Computed values

We ran r2SCAN on an Y-on-Nb substitution (YNb) in A15 niobium-germanium (site fraction 1/24) and found that its lattice constant a is 5.178 Å, its mean distance from the doped site to its 14 nearest neighbours is 3.090 Å and its change in volume per atom is 1.851 %.
We ran HISS on a (0 0 1)-oriented orthorhombic IrAg2Zn8 surface (Immm) (11.3-Å-thick slab) (remark: doubtful) and found that its density of states within about 0.2 eV of the Fermi level is 0.261 states/eV per atom.
We ran PBEsol on a Ge-on-In substitution (GeIn) in tetragonal Au2Zn2In (I4/mmm) (site fraction 1/5) and found that its density of states within about 0.4 eV of the Fermi level is 0.293 states/eV per atom.
When a (0 1 0)-oriented orthorhombic HfCoSi surface (Pnma) (3.8-Å-thick slab) is calculated with vdW-DF2, the work function is 4.6 eV.
When orthorhombic CsMnO4 (Pnma) is calculated with HSE06, the calculated smallest direct gap is 3.732 eV.
When a (110)-cut slab of TiMo2 (roughly 11 Å in thickness, outermost Ti sites occupied by Ta) is calculated with PBEsol (remark: doubtful), the density of states within about 0.2 eV of the Fermi level is 0.754 states/eV per atom.
We ran r2SCAN on Br substituting for S (site 1 of 2) in Sc4S3 (Cmmm) (1 in 12) and found that its substitution energy is 2.2 eV.
We ran LDA on trigonal In3AlN3As (P3m1) and found that its density of states within about 0.4 eV of the Fermi level is 0.073 states/eV per atom.
When F substituting for O (site 2 of 3) in EuAl3B4O12 (R32) (1 in 24) is calculated with r2SCAN, the density of states within about 0.4 eV of the Fermi level is 0.110 states/eV per atom, the spin polarisation near the Fermi level is 100 %, the net spin moment of the cell is 13 μB and the largest spin moment on one atom is 6.405 μB.
We ran r²SCAN+SOC on orthorhombic Sc4As3S (Cmmm) and found that its density of states within about 0.4 eV of the Fermi level is 0.261 states/eV per atom.
When a (1 0 0)-oriented orthorhombic Ti3In surface (Pmmn) (11.8-Å-thick slab) is calculated with r²SCAN+rVV10, the work function is 4.4 eV.
When a Sn-on-Ga substitution (SnGa) (site 2 of 2) in tetragonal MnGa2O4 (manganese gallate) (I-4) (site fraction 1/10) is calculated with HSE06 (remark: doubtful: it includes the strain energy of another functional's geometry), the substitution energy is 2.9 eV.
When a neutral Cd vacancy (VCd) in rhombohedral Cm3CdO4 (R-3m) (pure-element reservoirs, 32-atom supercell) is calculated with r2SCAN (remark: doubtful: it includes the strain energy of another functional's geometry), the formation energy is -3.2 eV.
We ran PBEsol on a Pd-on-Pt substitution (PdPt) in tetragonal Pt2Sn (I4/mmm) (site fraction 1/16) and found that its density of states within about 0.4 eV of the Fermi level is 0.360 states/eV per atom.
When a Li-on-Ag substitution (LiAg) in cubic Ag3Sn (Pm-3m) (site fraction 1/24) is calculated with PBEsol, the substitution energy is -0.8 eV.
We ran HSE06 on neutral C in an interstitial position (C_i) in triclinic Sc2Hf2N3 (P-1) (28-atom simulation cell) and found that its density of states within about 0.4 eV of the Fermi level is 0.232 states/eV per atom.
We ran MS0 on a (11-20)-oriented rhombohedral Ba2Pt2Al surface (R-3m) (8.7-Å-thick slab) (remark: doubtful: it includes the strain energy of another functional's geometry) and found that its surface energy is 0.6 J/m².
When a (1 1 0)-oriented triclinic ScSeS surface (P-1) (11.5-Å-thick slab) is calculated with HISS, the electron affinity is 4.3 eV.
In the lab, CaZnGe2O6 (C2/c) shows a = 10.166, b = 9.01, c = 5.437 Å (published diffraction cell, on the paper's own axes). When pyroxene CaZnGe2O6 is calculated with r2SCAN, the lattice constant a is 10.17 Å, the lattice constant b is 8.955 Å and the lattice constant c is 5.434 Å.
We ran r2SCAN on a (0 1 0)-oriented orthorhombic Ca2VO4 surface (Pbam) (13.7-Å-thick slab) and found that its largest spin moment on one atom is 0.854 μB.
When a (0 0 1)-oriented orthorhombic NbNiSi surface (Pnma) (10.5-Å-thick slab) is calculated with BEEF-vdW (remark: doubtful: it includes the strain energy of another functional's geometry), the surface energy is 2.8 J/m².
We ran mBEEF on orthorhombic Ca3Mg2In2 (Immm) (remark: doubtful: it includes the strain energy of another functional's geometry) and found that its formation energy is -0.3 eV per atom.
When a (1 1 0)-oriented tetragonal CrCo5Al4 surface (P4/mmm) (4.0-Å-thick slab) is calculated with PBEsol, the surface energy is 2.4 J/m².
We ran r2SCAN on monoclinic Ag2HgSiSeTe3 (Cm) and found that its mean electron effective mass is 0.11 electron masses.
When tetragonal ordered Cd0.8Hg0.2Se (I-4m2) is calculated with mBEEF, the hole mass (harmonic mean over directions) is 0.218 m_e.
We ran HISS on a sheet of Sb2SSeTe (C2/m) (3 layers) and found that its ionization potential is 5.2 eV.
We ran GAM on a (11-20)-cut slab of BaLaPd2Ga2 (with a thickness of about 9 Å) and found that its density of states within about 0.2 eV of the Fermi level is 0.810 states/eV per atom.
When a neutral Cl vacancy (VCl) in tetragonal Na2H4AlO4Cl (P4/nmm) (48-atom simulation cell) is calculated with r²SCAN+D4, the net spin moment of the cell is 1 μB and the largest spin moment on one atom is 0.019 μB.
When neutral antisite Cu on the Zr sublattice (CuZr) in cubic ZrAuCu4 (F-43m) (pure-element reservoirs, 24-atom supercell) is calculated with AM05 (remark: doubtful: it includes the strain energy of another functional's geometry), the formation energy is 2.7 eV.
We ran MS-PBEl on Ta substituting for K in rhombohedral KNbO3 (R3m) (1 in 7) (remark: doubtful: it includes the strain energy of another functional's geometry) and found that its substitution energy is 3.3 eV.
When a (1 0 0)-oriented tetragonal B5N4P surface (I-4) (9.0-Å-thick slab) is calculated with LDA, the ionization potential is 5.5 eV.
When a Ga-on-Zn substitution (GaZn) (site 4 of 6) in trigonal ordered Mg0.25Zn0.75S0.5Se0.5 (P3m1) (site fraction 1/18) is calculated with PBEsol (remark: doubtful), the substitution energy is 1.3 eV.